Simulation summary

- ScIrCoGa(110) in No. 216, 12.9 Å slab: DFT-LDA density of states N(E) averaged over approximately EF ± 0.2 eV 0.582 states/eV per atom
- IrCu2(0001) in No. 164, 18.8 Å slab: PET-OMat-S (machine-learned potential) surface energy per unit area 1.79 J m⁻²
- Ga2SiSe(110) in No. 122, 6.0 Å slab: HSE06 hybrid DFT theoretical direct band gap 0.895 eV
- Ti2TeSe6, Po substituting for Te in a sheet, 1 in 5: GGA-PBEsol electron affinity (EA) 5.20 eV
- HfMn4Al in No. 216, neutral vacant Al site, 24 atoms per supercell: GGA-PBEsol density of states N(E) averaged over approximately EF ± 0.4 eV 1.306 states/eV per atom
- Y8GaP3Se4 in No. 166, Cl atom occupying a Se lattice site (site 2 of 2), 1 of 8 replaced: r2SCAN meta-GGA unit-cell parameter a 8.105 angstrom, c 20.13 angstrom, average bond length at the dopant site (6 nearest neighbors) 3.014 angstrom, relative change in volume per atom -0.192 %
- Sc3RuGa3Ge2 in No. 157: r2SCAN meta-GGA density of states N(E) averaged over approximately EF ± 0.4 eV 0.268 states/eV per atom
- Ti5ZnGa2 in No. 12, Al atom occupying a Zn lattice site, 1 of 4 replaced: PET-OMAD-S (machine-learned potential) substitution energy E_sub -0.61 eV
- GaAl5As3Sb3 in No. 6, neutral vacant As site (site 2 of 3), 24-atom host supercell, chemical potentials taken from the elemental phases: DFT-LDA (remark: doubtful: it includes the strain energy of another functional's geometry) defect formation energy 3.89 eV
- Zr3Ni4Si4 in No. 71: r2SCAN meta-GGA unit-cell parameter a 3.856 angstrom, unit-cell parameter b 6.367 angstrom, c 12.68 angstrom
- TaNbWAl9 in No. 42: GGA-PBEsol density of states N(E) averaged over approximately EF ± 0.4 eV 0.327 states/eV per atom
- Sr4Mg3 in No. 191, neutral O in an interstitial position, 42 atoms per supercell: r2SCAN meta-GGA largest displacement of a host atom 0.202 angstrom
- PbSrHfS4 in Cmmm: GGA-PBEsol mean atomic volume 25.0 A^3/atom
- Sc2InAl5N8 in No. 6, neutral vacant N site (site 4 of 8), 32 atoms per supercell: r2SCAN meta-GGA average displacement of first-nearest-neighbor atoms away from the defect site -0.012 angstrom, largest displacement of a host atom 0.137 angstrom
- CuCd2GaSe4 in No. 31: PET-OMAD-S+D3(BJ) (machine-learned potential) polycrystalline shear modulus in the Voigt-Reuss-Hill approximation 18.64 GPa, Young's modulus (Voigt–Reuss–Hill average) 50.90 GPa, frequency of the highest optical mode at Γ in the computed cell 251.7 cm⁻¹, Hill-averaged Poisson ratio 0.365, longitudinal sound velocity vl (polycrystalline) 3.865 km/s, vt (polycrystal) 1.781 km/s
- In2Al4As3Sb3 in No. 1, S atom occupying an As lattice site (next to 3 Al and 1 In), 1 of 6 replaced: HSE06 hybrid DFT theoretical widest band gap in the vicinity of the Fermi level 0.476 eV, theoretical E_gap (HOMO-LUMO) 0.000 eV
- SrSO2 in Aea2: DFT-LDA theoretical electronic band gap 2.02 eV
- NaBeAs in No. 194, neutral vacant As site, 54 atoms per supercell: r2SCAN meta-GGA average displacement of first-nearest-neighbor atoms away from the defect site -0.045 angstrom, largest displacement of a host atom 0.045 angstrom
- LaNiAl4Ge2 in No. 166: PET-OMat-S (machine-learned potential) polycrystalline shear modulus in the Voigt-Reuss-Hill approximation 43.73 GPa, Young's modulus (Voigt–Reuss–Hill average) 110.5 GPa, C11 139.5 GPa, C12 44.41 GPa, C13 51.26 GPa, C33 128.7 GPa
- Cu2ZnI4 in No. 111, Cd atom occupying a Zn lattice site, 1 of 4 replaced: HSE06 hybrid DFT theoretical widest band gap in the vicinity of the Fermi level 2.668 eV, theoretical E_gap (HOMO-LUMO) 2.668 eV [experiment: Cu2ZnI4 (I-42m): band gap = 3.1 eV (film, optical absorption)]
- Sc4RhNi2(0001) in No. 166, 21.6 Å slab: r2SCAN meta-GGA average nearest-neighbor distance 2.694 angstrom, geometric slab thickness excluding atomic radii 19.95 angstrom, shortest interatomic distance 2.661 angstrom
- KTlCl4 in I41/a: PET-OMAD-S (machine-learned potential) ΔEf -1.17 eV atom⁻¹
- V2Ru2Ga(110) in No. 63, 8.9 Å slab: GGA-PBEsol surface energy per unit area 2.99 J m⁻²
- K2LiBO3 in No. 1, P atom occupying an O lattice site (site 3 of 3), 1 of 18 replaced: BLYP (remark: doubtful: it includes the strain energy of another functional's geometry) substitution energy E_sub 5.45 eV
- KRuTeO6(11-20) in No. 149, 7.8 Å slab: r2SCAN meta-GGA (remark: not the ground state) net magnetic moment μ 0.18 Bohr magnetons per atom
- KVS2O8 in R-3, neutral O vacancy (4-fold site), 36-atom cell: HSE06 hybrid DFT theoretical E_gap (HOMO-LUMO) 3.278 eV, total spin moment per cell 6 μB, maximum spin magnetic moment on a single atom 1.870 μB
- Ni4Cu3(100) in No. 139, 4.9 Å slab: EAM (force field) surface energy per unit area 2.88 J m⁻²
- Zn2SnSe3S in No. 8: r2SCAN meta-GGA hole eff. mass (directional harmonic avg.) 0.358 mₑ, median photon energy of the optical transitions 5.394 eV, Zn2SnSe4–Zn2SnS4 mixing energy (P-42m endmembers as reference) 3.578 meV atom⁻¹
- Zn3SiGe2P6 in No. 5: r2SCAN-L me* 0.20 mₑ
- TiGa2F8(010) in No. 12, 6.9 Å slab: r2SCAN meta-GGA theoretical direct band gap 3.473 eV
- Nb2W8Mo(100) in No. 12, 15.6 Å slab: MGGAC theoretical electronic band gap 0.00 eV
- Na4MgZnCl4Br4 in No. 71: WC me* 0.46 mₑ